Simulation summary

When RbGaPH (space group P6_3mc, hexagonal) is calculated with LDA (remark: doubtful: it includes the strain energy of another functional's geometry), the E_f is -0.4 eV atom⁻¹.

Measurements on unstrained Lu2O3 (Ia-3) find a static permittivity of 12.9 (polycrystal, 298 K). When Lu2O3 (space group Pnma) (on the lattice of Y2O3) is calculated with PBEsol, the εs is 45.

When W2GaC (space group R3m, rhombohedral) is calculated with r²SCAN, the D(E) averaged from about 0.2 eV below to about 0.2 eV above EF is 0.585 states/eV per atom and the average Fermi velocity is 4.506 10⁵ m/s.

We ran DD-r²SCANH on GaAlN2 (space group Cm) (+0.75% uniaxial strain along [100]) and found that its computed Eg (direct) is 4.988 eV.

We ran PBEsol+D3(BJ) on Li2SrPbBi2 (space group P-3m1) and found that its atomic volume is 26 Å³ per atom.

When Mg3Y3ZnSi2 (space group P-62m, hexagonal) is calculated with PBEsol, the bulk resistivity at room temperature is 64 μΩ cm.

When Al2BiAsTe4 (space group P2/m, monoclinic) is calculated with PET-OMAD-S (machine-learned potential), the atomic volume is 26 Å³ per atom.

When Mg3CdO4 (space group P-6m2, hexagonal) is calculated with PBEsol, the E_f is -2.2 eV atom⁻¹.

When KAlS3 (space group Cmc2_1, orthorhombic) is calculated with PET-OMAD-S (machine-learned potential), the softest optical mode frequency at q = 0 (negative if unstable) is -88.98 cm⁻¹.

In the lab, Na2O (α, cubic) shows a formation enthalpy of -418 kJ/mol, or -1.44 eV/atom (298 K). We ran PBEsol+D3(BJ) on Na2O (space group P42/mnm) and found that its E_f is -1.3 eV atom⁻¹.

We ran r²SCAN0 on Sc2SSe2 (space group Immm, orthorhombic) (biaxially strained by +3% in the (001) plane) and found that its computed Eg (direct) is 3.152 eV.

When Ca3MgCu2 (space group P4/mmm) (+1% biaxial strain in the (100) plane) is calculated with r²SCAN+D3(BJ), the computed VBM–CBM gap is 0.0 eV.

We ran LDA on Sn2Te3 (space group P-3m1) and found that its E_f is -0.2 eV atom⁻¹.

When BaCaAs2 (space group P-6m2) is calculated with r²SCAN, the atomic volume is 32 Å³ per atom.

We ran PET-OMAD-S (machine-learned potential) on Sc3Sb2S (space group Immm, orthorhombic) and found that its atomic volume is 22 Å³ per atom.

When ZrWAlC (space group P-3m1, trigonal) is calculated with PBEsol, the incompressibility is 170 GPa.

When K2Li2ZrTe4 (space group C222, orthorhombic) is calculated with LDA, the electron effective mass is 0.88 mₑ.

When CO2 (Pa-3) at ambient pressure is measured, the volume is 14.82 Å³/atom (150 K, diffraction). We ran optB88-vdW on CO2 (space group R-3c, rhombohedral) (at p = 3 GPa) and found that its atomic volume is 12 Å³ per atom.

When GaAl4As3Sb2 (space group R3m, rhombohedral) is calculated with PET-OMat-S (machine-learned potential), the E_f is -0.3 eV atom⁻¹.

When β1-Cu3Al (space group Fm-3m) (+2% biaxial strain in the (111) plane) is calculated with HSE06 (remark: without LO-TO splitting), the highest phonon wavenumber at q = 0 (without LO–TO splitting) is 289 cm⁻¹.

We ran r²SCAN-L on Ba3SrN4I2 (space group P1, triclinic) and found that its atomic volume is 26 Å³ per atom.

We ran r²SCAN on NaSnH (space group P2_1/m, monoclinic) and found that its E_f is -0.2 eV atom⁻¹.

When Cd3Zn2STe4 (space group R3m) is calculated with PBEsol, the incompressibility is 47 GPa.

Measurements on unstrained CaMg2N2 (P-3m1) find a = 3.54, c = 6.091 Å. When CaMg2N2 (space group P-3m1) (-1.5% uniaxial strain along [0001]) is calculated with r²SCAN, the a is 3.541 angstrom, the cell parameter along the c axis is 5.967 angstrom, the density is 2.992 g/cc, the average nearest-neighbor distance ⟨dNN⟩ is 2.213 angstrom, the shortest bond length from N to its first coordination sphere is 2.118 angstrom and the longest N–X distance (X = first-shell neighbor) is 2.221 angstrom.

When K2ZnS2 (space group Ibam, orthorhombic) is calculated with HSE06, the atomic volume is 27 Å³ per atom.

When Ba2Cd2Au4ZnCu (space group C222, orthorhombic) is calculated with PET-MAD-S 1.6 (machine-learned potential), the Voigt–Reuss–Hill shear modulus is 14.50 GPa, the VRH Young's modulus is 40.26 GPa, the Voigt-Reuss-Hill Poisson ratio ν_VRH is 0.389, the longitudinal acoustic velocity (polycrystalline average) is 2.852 km s⁻¹, the polycrystalline transverse sound velocity is 1.217 km s⁻¹ and the Debye temperature (elastic) is 141.9 K.

When MgPt5As (space group P4/mmm, tetragonal) is calculated with PBEsol, the softest optical mode frequency at q = 0 (negative if unstable) is 75.32 cm⁻¹.

We ran PBEsol on ReCoGe (space group P63/mmc) and found that its D(E) averaged from about 0.2 eV below to about 0.2 eV above EF is 1.300 states/eV per atom.

When ZrGeO4 (space group I4_1/a, tetragonal) (biaxially strained by -1.5% in the (001) plane) is calculated with HSE06, the strain perpendicular to the (001) plane is 1.361 %.

We ran r²SCAN on LiSr2CuO4 (space group P4/mmm, tetragonal) (remark: doubtful) and found that its one-third of the trace of the high-frequency dielectric tensor is 4.553 and its long-wavelength index of refraction (isotropic average) is 2.134.

When OsGa3 (space group P4_2/mnm, tetragonal) (biaxially strained by +2.4% in the (001) plane) is calculated with PBEsol (remark: without LO-TO splitting), the highest phonon wavenumber at q = 0 (without LO–TO splitting) is 281 cm⁻¹.

When Heusler HfRh2Al is calculated with LAK, the atomic volume is 16 Å³ per atom.